| formula | space group | case | theory | remark | result | measured |
|---|---|---|---|---|---|---|
| HfSn3O8 | Cmmm | - | DFT (PBEsol) | - | directionally averaged hole effective mass (harmonic mean) 1.002 mₑ | - |
| Ti6GaBSb | P-6 | -1% uniaxial strain along [0001] | DFT-LDA | - | mean density of states in a window of roughly ±0.2 eV centred on EF 0.681 states/eV per atom | - |
| ordered Ta0.25Nb0.75 | Fm-3m | +2% biaxial strain in the (001) plane, other dimensions held | PET-OMAD-S (machine-learned potential) | - | strain-induced change in total energy 13.77 meV atom⁻¹; direction-averaged in-plane stress σip (positive for tension) 6.063 GPa | - |
| Pb2CaTa3O9 | P4/mmm | - | DFT (PBEsol) | - | ρ 9.714 g/cc; avg. NN distance rNN 2.160 Å; length of lattice vector a 4.020 Å; length of lattice vector c 12.07 Å; ⟨dNN⟩ (Pb site, 12-fold coordination) 2.878 Å | - |
| Ti2MoS4Se2 | - | freestanding sheet | r2SCAN meta-GGA | doubtful | electron affinity (EA) 6.2 eV | - |
| ordered Ge0.5Si2.5N4 | I-4 | - | rev-vdW-DF2 | - | electron effective mass 0.71 mₑ | - |
| LiBrF | I4/mmm | - | B3LYP | - | calculated direct band gap 2.311 eV | - |
| PdCu3 | Pmmm | - | DFT (PBEsol) | - | mean atomic volume 12 Å3/atom | PdCu3 (P4/mmm): volume 12.50 Å³/atom (diffraction) |